Computed values

At the PBEsol level, orthorhombic Fe3Co2 (space group Fmmm) (+1% biaxial strain in the (100) plane) shows a net magnetization of 2.1 Bohr magnetons per atom.
At the PBEsol level, FeSn2 (space group P4/mmm) shows a net magnetization of 0.5 Bohr magnetons per atom.
According to PBEsol, monoclinic FeCo2 (space group C2/m) (+1.5% biaxial strain in the (001) plane) has a net magnetization of 1.9 Bohr magnetons per atom.
According to PBE, orthorhombic AlCoPtNi (space group Pmmm) has a net magnetization of 0.4 Bohr magnetons per atom.
At the vdW-DF level, FePd (space group R-3m) shows a net magnetization of 1.6 Bohr magnetons per atom. Experiment gives Fe0.5Pd0.5 (alloy, Fm-3m) a saturation moment per atom of 1.604 μB.
At the PBEsol level, double perovskite Ba2CoMoO6 (-1% biaxial strain in the (001) plane) shows a net magnetization of 0.3 Bohr magnetons per atom.
At the rSCAN level, rhombohedral FeCoNi2 (space group R3m) (at 6 GPa) shows a net magnetization of 1.5 Bohr magnetons per atom.
At the LDA level, monoclinic FePS3 (space group C2/m) shows a net magnetization of 0.8 Bohr magnetons per atom.